Calculated properties

crystal; symmetry; system; expt.; functional; remark; result
Cu4 Ga1 Pd7(10-10) surface; No. 164; film thickness 11.0 Å; -; PET-OMAD-S (machine-learned potential); -; surface energy 1.69 J/m²
ordered Hf4In0.5Ga0.5C2Te; No. 44; -; -; r²SCAN; -; mean distance from In to its 6 nearest neighbours 3.059 Å
Mg8In3; C2/m; (001) surface, 11.1 Å film; -; MACE-MPA-0 (machine-learned potential); -; surface energy 0.59 J/m²
Au8 Cu2 Mn1; No. 12; -; -; r²SCAN; -; "density of states within about 0.4 eV of the Fermi level 0.289 states/eV per atom; spin polarisation near the Fermi level -3.83 %; largest spin moment on one atom 4.374 μB"
Co4 Nb1 Ni1; No. 216; neutral Ni vacancy (VNi), 24-site supercell; -; GGA-PBEsol; -; "density of states within about 0.4 eV of the Fermi level 1.423 states/eV per atom; spin polarisation near the Fermi level -51.45 %; net spin moment of the cell 15.32 μB; largest spin moment on one atom 1.042 μB"
MgZnSn2P4O16; C2/m; -; -; MACE-MPA-0 (machine-learned potential); -; bulk modulus 68 GPa
Hg2 O4 Sr1 Zn1; No. 10; -; -; HSE; -; energy of mixing from HgZnO2 and HgSrO2 in the R-3m structure 74.55 meV/atom
alpha-Y2NCl3; -; -; -; GGA-PBEsol; -; "shear modulus (Hill average) 28.79 GPa; Young's modulus (Hill average) 75.51 GPa; Poisson's ratio (Hill average) 0.311"
B4 Fe3 Mn1; No. 7; -; -; MACE-MPA-0 (machine-learned potential); -; volume 7.7 Å³ per atom
Br6 Sn1 Zr1; No. 148; -; -; r²SCAN; -; volume 32.8 Å³ per atom
Co2 Cu1 F8 Sr1; No. 65; -; -; r²SCAN+rVV10; doubtful; hole mass (harmonic mean over directions) 8.985 m_e
I1 S1 Y1; No. 59; -; -; SevenNet-0+D3(BJ) (machine-learned potential); -; formation energy -2.04 eV per atom
MnV2S6; C2/m; -; -; rVV10; -; mean spacing of the layers 5.933 Å
Ag3 Au2 La4(10-10) surface; No. 164; film thickness 8.8 Å; -; HSE; -; work function 3.00 eV
Nb4AlC3; P63/mmc; -; -; WC; -; density of states within about 0.4 eV of the Fermi level 0.314 states/eV per atom
C1 Co2; No. 58; -; -; r²SCAN+SOC; -; density of states within about 0.4 eV of the Fermi level 0.990 states/eV per atom
In4 Sc5 Zr1(110) surface; No. 123; film thickness 9.3 Å; -; HSE; doubtful: it includes the strain energy of another functional's geometry; surface energy 1.09 J/m²
ordered Al1.5In0.5B2Sb3As; No. 8; -; -; r²SCAN+rVV10; -; formation energy 0.17 eV per atom
B20 RuGe; No. 198; Cl at the Ge position (ClGe), 1 in every 16 substituted; -; r²SCAN; -; "lattice constant a 4.875 Å; mean distance from the doped site to its 13 nearest neighbours 2.882 Å; change in volume per atom 1.297 %"
Al1 N2 Y1; No. 33; Ga at the Y position (GaY), 1 in every 8 substituted; -; HSE; -; substitution energy 2.40 eV
NdTl3; Pm-3m; neutral Nd vacancy, 32-atom cell; -; GGA-PBEsol; -; "mean outward shift of the defect site's first shell of neighbours -0.076 Å; largest shift of a host atom 0.076 Å"
Rh1 V1(110) surface; No. 123; film thickness 21.0 Å; -; BEEF-vdW; doubtful: it includes the strain energy of another functional's geometry; surface energy 2.52 J/m²
In1 La1 Mg1 Zn2; No. 119; -; -; optB88-vdW; -; density of states within about 0.4 eV of the Fermi level 0.571 states/eV per atom
zero-dimensional perovskite Cs4PbBr6; -; Au at the Pb position (AuPb), 1 in every 4 substituted; -; PBEsol+D3; -; "net spin moment of the cell 1 μB; largest spin moment on one atom 0.339 μB"
La5Ru3Ga2; I213; Pb substituting for Ga, 1 in 8; -; GGA-PBEsol; -; computed gap between filled and empty levels 0.000 eV
AuSn; Pnma; (110) surface, 9.9 Å film; -; GGA-PBEsol; doubtful; density of states within about 0.2 eV of the Fermi level 0.389 states/eV per atom
H4 Hf4 I4 Se1 Te3; No. 160; -; -; r²SCAN+D3(BJ); -; "hole mass (harmonic mean over directions) 0.622 m_e; energy of mixing from HfTeHI and HfSeHI in the R3m structure 1.864 meV/atom"
BaCu2SnS4; P3121; As substituting for S (site 1 of 2), 1 in 12; -; r²SCAN; -; "lattice constant a 6.399 Å; lattice constant c 15.83 Å; mean distance from the doped site to its 3 nearest neighbours 2.425 Å; change in volume per atom 1.075 %"
ordered Cd0.4Hg0.4Zn0.2Se0.8S0.2; No. 8; -; -; MACE-MPA-0 (machine-learned potential); -; bulk modulus 43 GPa
Br2 I1 Zr1; No. 63; S at the Br position (SBr), 1 in every 16 substituted; -; LDA; doubtful: it includes the strain energy of another functional's geometry; substitution energy 0.13 eV
monoclinic Gd2O3; No. 12; Ca at the Gd position (CaGd) (site 2 of 3), 1 in every 12 substituted; Gd2O3 (C2/m): optical gap = 5.1 eV (roughly, at an unstated temperature, by electron energy-loss spectroscopy, on a thinned polycrystal); r²SCAN; -; "computed widest gap near the Fermi level 3.951 eV; computed gap between filled and empty levels 0.000 eV"
Al5As3Sb2; R3m; (11-20) surface, 6.2 Å film; -; GGA-PBEsol; -; surface energy 0.71 J/m²